First-principles data

Q: What does PET-MAD-S 1.6 (machine-learned potential) give for hexagonal CuLi4AsF3 in P6/mmm, hexagonal?
A: The elastic stiffness constant C44 is 9.00 GPa.

Task: estimate the LAK result for CaNi5 in P6/mmm.
Answer: DOS within ~0.2 eV of EF 0.890 states/eV per atom, spin polarization ratio near the Fermi energy -72.03 % and max. atomic spin moment ms 0.664 μ_B

Q: What does PBE+D3 give for trigonal cadmium zinc telluride (CdZnTe2) in P3m1, trigonal?
A: The elastic stiffness constant C33 is 83.04 GPa and the elastic stiffness constant C44 is 13.17 GPa.

Q: What does PBEsol give for hexagonal niobium(III) nitride (NbN) in P63mc, hexagonal?
A: The formation enthalpy is -0.88 eV per atom.
Experimentally, NbN (phase not stated) has a formation enthalpy of -56.2 kcal/mol (298 K).

Task: estimate the GFN1-xTB (tight binding) result for orthorhombic indium gallium aluminum nitride (In2GaAlN4) in Aem2, orthorhombic.
Answer: atomic volume 14.7 Å^3/atom

Task: estimate the LDA result for tetragonal Nb2RuFe intermetallic in P4/mmm, tetragonal.
Answer: DOS within ~0.2 eV of EF 0.909 states/eV per atom, average Fermi velocity 3.228 10⁵ m/s, spin polarization ratio near the Fermi energy 35.98 % and max. atomic spin moment ms 1.347 μ_B

Q: What does LDA give for orthorhombic hafnium titanium vanadium oxide (HfTiV2O8) in Imm2, orthorhombic (biaxially strained by +0.8% in the (001) plane)?
A: The atomic volume is 10.4 Å^3/atom.

Q: What does MACE-MPA-0 (machine-learned potential) give for hcp scandium in P63/mmc, hexagonal?
A: The atomic volume is 24.3 Å^3/atom.
When it is measured, the volume is 24.81 Å³/atom (diffraction).

Task: estimate the r2SCAN+rVV10 result for monoclinic Hg2Pb2SSe3 in Pm, monoclinic (using the Pb2Cd2SSe3 cell parameters).
Answer: calculated band gap 0.00 eV

Q: What does PBE give for orthorhombic CoFe2 intermetallic in Fmmm, orthorhombic (biaxially strained by -1% in the (001) plane)?
A: The net magnetic moment μ is 2.29 μ_B/atom.

Task: estimate the MACE-MPA-0 (machine-learned potential) result for α-InI3O9.
Answer: atomic volume 16.9 Å^3/atom
In the lab, it shows a volume of 15.97 Å³/atom (293 K, diffraction).

Task: estimate the rev-vdW-DF2 result for trigonal Ge2As2Te5 in P-3m1, trigonal (biaxially strained by +1.6% in the (0001) plane) (remark: doubtful: the gap is so narrow that the bands may be inverted).
Answer: electron effective mass m* 0.07 m0